{"compound": "Be1 S1 Se1 Te1 Zn2", "space_group": "C2", "method": "RS-DDH", "theoretical lowest direct bandgap [eV]": 2.713}
{"compound": "Al2 Mg1 Se4", "space_group": "P4̄2m", "method": "rev-vdW-DF2", "theoretical lowest direct bandgap [eV]": 2.130}
{"compound": "As4 B4 Ga1 Sb1", "space_group": "Imm2", "method": "r²SCAN", "theoretical lowest direct bandgap [eV]": 0.352}
{"compound": "Cd3 Mg1 Se3 Te1", "space_group": "P3m1", "system": "using the MgZn₃Se₃Te cell parameters", "method": "HSE", "theoretical lowest direct bandgap [eV]": 1.364}
{"compound": "La3CuSnSe7", "space_group": "P63", "system": "+2.4% biaxial strain in the (0001) plane", "method": "HISS", "theoretical lowest direct bandgap [eV]": 2.818}
{"compound": "Cs2 F4 Rb1 Tl1", "space_group": "P2/m", "method": "r²SCAN", "theoretical lowest direct bandgap [eV]": 4.747}
{"compound": "Cd1 Hg2 Mg1 Te4", "space_group": "P3m1", "method": "HSE", "theoretical lowest direct bandgap [eV]": 0.785}
{"compound": "Cs1 S2 Sc1", "space_group": "P6₃/mmc", "system": "under 6 GPa pressure", "method": "HSE", "theoretical lowest direct bandgap [eV]": 3.546}
{"compound": "half-Heusler lithium magnesium nitride", "method": "HSE", "theoretical lowest direct bandgap [eV]": 3.683, "measured": "LiMgN (alloy, Fm-3m): band gap = 3.3 eV"}
{"compound": "Cd2 Ge1 P4 Sn1", "space_group": "I4̄", "method": "HSE", "theoretical lowest direct bandgap [eV]": 1.407}
{"compound": "cassiterite (tin dioxide)", "system": "under uniaxial strain of -2% in the [001] direction", "method": "DD-RSH-CAM", "theoretical lowest direct bandgap [eV]": 4.177, "measured": "unstrained SnO2 (P42/mnm): band gap = 3.5 eV (approximate)"}
{"compound": "NaSbSSe", "space_group": "R3m", "method": "DD-r2SCANH", "theoretical lowest direct bandgap [eV]": 1.712}
{"compound": "Ag1 Ga1 Mg2 O4", "space_group": "I4̄2m", "system": "strained +3.38% in shear between [001] and [100]", "method": "SOGGA", "theoretical lowest direct bandgap [eV]": 1.240}
{"compound": "Al1 Co1 Li1 V1", "space_group": "F4̄3m", "method": "TASK", "theoretical lowest direct bandgap [eV]": 1.137}
{"compound": "Ca2 S5 W1", "space_group": "C2", "method": "TASK", "theoretical lowest direct bandgap [eV]": 1.570}
{"compound": "As2 In5 P2 Sb1", "space_group": "Imm2", "method": "r²SCAN", "theoretical lowest direct bandgap [eV]": 0.169}
{"compound": "phosphorus trichloride", "space_group": "P6₃", "method": "GLLB-SC", "theoretical lowest direct bandgap [eV]": 6.688}
{"compound": "cesium hydrosulfide", "space_group": "P2₁/m", "method": "GW (G0W0 from r2SCAN)", "theoretical lowest direct bandgap [eV]": 5.622}
{"compound": "Al1 As3 Ga1 In1", "space_group": "P6₃mc", "method": "rev-vdW-DF2", "remark": "doubtful: the gap is so narrow that the bands may be crossed or inverted", "theoretical lowest direct bandgap [eV]": 0.039}
{"compound": "ordered Hf₀.₅Zr₀.₅O₂", "space_group": "I4̄m2", "system": "under 5 GPa pressure", "method": "DD-r2SCANH", "theoretical lowest direct bandgap [eV]": 7.012}
{"compound": "Cd3 Hg4 Se2 Te5", "space_group": "R3m", "system": "using the Hg₄Zn₃Se₂Te₅ cell parameters", "method": "HSE", "theoretical lowest direct bandgap [eV]": 0.211}
{"compound": "Al1 Rb1 Se2", "space_group": "I4/mcm", "method": "GW (G0W0 from HSE06)", "theoretical lowest direct bandgap [eV]": 4.715}
{"compound": "Zn8SeTe7", "space_group": "P-4m2", "method": "BLYP+D3(BJ)", "theoretical lowest direct bandgap [eV]": 1.274}
{"compound": "Al1 Cd1 Sb1 Se1", "space_group": "R3m", "system": "under biaxial strain of -2.4% in the (0001) plane", "method": "HSE", "theoretical lowest direct bandgap [eV]": 1.146}
{"compound": "B1 Cu2 Ga1 S4", "space_group": "I4̄", "system": "under uniaxial strain of +1.5% in the [100] direction", "method": "HSE", "theoretical lowest direct bandgap [eV]": 3.053, "strain energy Es [meV atom⁻¹]": 1.001, "stress along the uniaxial loading direction (positive for tension) [GPa]": 1.304}